| compound | symmetry | system | method | remark | result | experimental value |
|---|---|---|---|---|---|---|
| monoclinic Al5InSb6 | #6 | -0.5% isotropic strain within the (001) plane | PBEsol | doubtful: the result may have an error that comes from the set-up or the analysis | electron effective mass m* 0.15 m₀ | - |
| rhombohedral Zn6HgSe7 | #160 | - | PET-MAD-S 1.6 (machine-learned potential) | without LO-TO splitting | highest-frequency Γ mode without LO–TO splitting 239 1/cm | - |
| MgPbZn2Se4 | I-42m | - | LDA | - | electron effective mass m* 0.65 m₀ | - |
| trigonal Ga5In3Se5S3 | #156 | - | r²SCAN+D3(BJ) | - | harmonic mean of the directional hole effective masses 0.384 m₀ | - |
| monoclinic MgSr2O2I2 | #12 | - | HSE06 | - | calculated energy gap 4.51 eV | - |
| GeIn2Te4 | I-4m2 | - | PBEsol | - | V/N 29.3 Å3/atom | - |
| monoclinic Ag2CeK2S4 | #12 | -4.5% [001] uniaxial strain | PBEsol | - | calculated Eg (direct) 0.549 eV | - |
| SiSSe | P21/c | -1% uniaxial strain along [001] | LDA | - | V/N 23.1 Å3/atom | - |
| monoclinic Hg2MgS3 | #8 | Imm2 ordering | r²SCAN0 | - | calculated energy gap 2.33 eV | - |
| rhombohedral TiBi2SrO6 | #146 | pressure: 6 GPa | r2SCAN | - | calculated energy gap 3.13 eV | - |
| monoclinic Ge2BiSbSe6 | #8 | - | PBEsol | - | density of states N(E) averaged over approximately EF ± 0.2 eV 0.316 states/eV per atom | - |
| hexagonal HgTe (mercuric telluride) | #194 | - | r2SCAN | doubtful: it relaxed to a cell whose proportions differ from the given one's by over 8% | V/N 36.5 Å3/atom | HgTe (F-43m): volume 33.85 Å³/atom (diffraction) |
| rhombohedral Cr2Ti2HfN5 | #160 | R3m site ordering, fraction of unlike pairs = 10% | HSEsol | not the ground state | magnetic moment per atom 0.46 μ_B/atom | - |
| Pb5ZnS2Te4 | Cm | - | r2SCAN | doubtful | harmonic mean of the directional hole effective masses 0.584 m₀ | - |
| tetragonal NiBa2N2 | #139 | - | PET-OMat-S (machine-learned potential) | - | V/N 22.0 Å3/atom | - |
| Fe2NiPd | P4/mmm | - | r2SCAN | - | elastic stiffness constant C13 142.0 GPa; elastic stiffness constant C33 284.6 GPa; elastic stiffness constant C44 101.9 GPa; maximum site-projected spin moment 3.072 Bohr magnetons; νH 0.320; isotropic aggregate VP 5.526 km s⁻¹ | - |